Compound	Space group	System	lab value	Functional	Remark	Result
PbSc₂B₂O₇	R32	-	-	DFT-LDA	-	formation energy per atom -2.97 eV per atom
TaNb5N6	P-6m2	-	-	PET-OMAD-S (machine-learned potential)	-	average volume per atom 10.7 Å3/atom
Hf₂TiVO₈	Pm	(010) plane strained biaxially by +2.25%	-	DFT (PBEsol)	-	net magnetization 0.08 μB per atom
Hf2ZrNbO8	Pmm2	-	-	DFT (PBE)	-	lattice constant a 3.591 Å; cell parameter along the b axis 3.592 Å; cell length c 10.40 Å; ρ 8.281 g/cm³; mean NN distance 2.061 Å; distance from oxygen to the closest atom in its first coordination shell 2.043 Å
In₂GaP₂As	P3m1	-	-	PBE0	-	calculated minimum direct band gap 1.290 eV
Ba₃B₂Mn₃O₁₂	P6̄2m	-	-	r2SCAN meta-GGA	-	calculated band gap on the k-point mesh, which may exceed the true gap (0 if below 0.1 eV) 0.44 eV
β-Si3N4	P63/m	+1.2% uniaxial strain along [1-100]	unstrained Si3N4 (P63/m): volume 10.39 Å³/atom (200 K, diffraction)	DFT (PBEsol)	-	average volume per atom 10.6 Å3/atom
Ru₂Co₃Au₃	P4mm	+1% strain applied along the [100] axis	-	DFT (PBEsol)	-	density of states within about 0.2 eV of the Fermi energy 1.181 states/eV per atom; spin polarization around the Fermi energy -30.52 %; maximum site-projected spin moment 1.753 μB; E_strained − E_unstrained 0.416 meV per atom; uniaxial stress (+ tensile, − compressive) 1.131 GPa
InGa₃As₄	Amm2	-	-	r2SCAN meta-GGA	-	formation energy per atom -0.42 eV per atom
PbSn	P4/mmm	-	-	DFT (PBEsol)	-	formation energy per atom 0.13 eV per atom
cubic spinel cadmium indium oxide	-	-	-	DFT (PBEsol)	-	formation energy per atom -1.53 eV per atom
W₄SSe₆Te	Cm	-	-	PET-OMat-S+D3(BJ) (machine-learned potential)	-	average volume per atom 20.3 Å3/atom
YNbN2S	P-6m2	-	-	MACE-MPA-0 (machine-learned potential)	without LO-TO splitting	highest optical phonon frequency at Γ 684 cm^-1
CdMnTe₂	Cm	+0.75% [100]/[010] shear strain	-	vdW-DF2	-	net magnetization 0.00 μB per atom
rock salt rubidium fluoride	-	-	bulk modulus 26.3 GPa (rocksalt, 298 K, isothermal, from compiled compressibilities)	DFT-LDA	-	compression modulus 38 GPa
L11 NiCu	-	(0001)-plane biaxial strain: +2%, cell clamped out of plane	-	DFT-LDA	doubtful	net magnetization 0.03 μB per atom
Ta₂O₅ (tantalum(V) oxide)	Pmm2	under uniaxial strain of +3% in the [010] direction, other dimensions fixed	-	DFT (PBEsol)	-	mean NN distance 1.942 Å; distance from oxygen to the closest atom in its first coordination shell 1.921 Å; maximum first-shell bond length around oxygen 2.163 Å
HfTi₆N₇	C2/m	-	-	revPBE	-	density of states within about 0.4 eV of the Fermi energy 0.404 states/eV per atom
Fe2Co3Ni3	P4mm	-	-	EAM (force field)	-	C44 107.6 GPa; Hill-averaged Poisson ratio 0.333; longitudinal wave velocity of the polycrystalline aggregate 5.284 km s⁻¹; shear sound speed (polycrystalline) 2.647 km s⁻¹; elastic Debye temperature θ_D 395.3 K
BaSrRu₂O₆	Imm2	(001) plane strained biaxially by +2.4%	-	DFT (PBE)	-	average volume per atom 13.3 Å3/atom
Cd2HgZnS4	P3m1	P3m1 order with 10% unlike pairs	-	PET-OMAD-S+D3(BJ) (machine-learned potential)	-	energy measured from that of the P3m1 ordering with an unlike-pair fraction of 20% -0.199 meV per atom
LaYTi2O6	P4/mmm	-	-	DFT (PBEsol)	-	density of states within about 0.2 eV of the Fermi energy 0.411 states/eV per atom
GaAlP2	P3m1	-3% uniaxial strain along [11-20]	-	PBE+D3(BJ)	-	E_strained − E_unstrained 8.031 meV per atom; uniaxial stress (+ tensile, − compressive) -4.235 GPa
BiAsSe₂Te	-	isolated sheet, +1% in-plane biaxial strain	-	DFT (PBE)	doubtful	ionization energy 5.91 eV
WMoS₃Se	Cm	(100) plane strained biaxially by -1.5%	-	PET-OMat-S+D3(BJ) (machine-learned potential)	-	E_strained − E_unstrained 6.230 meV per atom; mean in-plane stress σ_∥ (positive = tensile) -3.854 GPa
LaMgBiSb	P4/nmm	-	-	MACE-MPA-0 (machine-learned potential)	-	lowest zone-centre optic mode frequency (negative when imaginary) 50.19 cm^-1
MgTaNbO₆	P4₂nm	-	-	mBJ	-	electron effective mass 2.08 m_0
GeSb2S4	-	sheet	-	PET-OMat-S (machine-learned potential)	-	average two-dimensional elastic modulus E_2D 69.72 N/m
B₅P₂As₂Sb	Imm2	-	-	SCAN	-	hole effective mass (harmonic mean over directions) 0.256 m_0
cubic SrNbO₃	-	under uniaxial strain of -1.5% in the [110] direction, other dimensions fixed	-	DFT-LDA	without LO-TO splitting	highest optical phonon frequency at Γ 699 cm^-1
WVS2Se2	P-6m2	-	-	PBE+D3(BJ)	-	ρ 6.921 g/cm³; mean NN distance 2.440 Å; lattice constant a 3.207 Å; cell length c 12.30 Å; mean distance between the vanadium site and the 6 closest atoms 2.461 Å
CsCl-type lithium auride	-	-	-	RPBE	-	average volume per atom 16.2 Å3/atom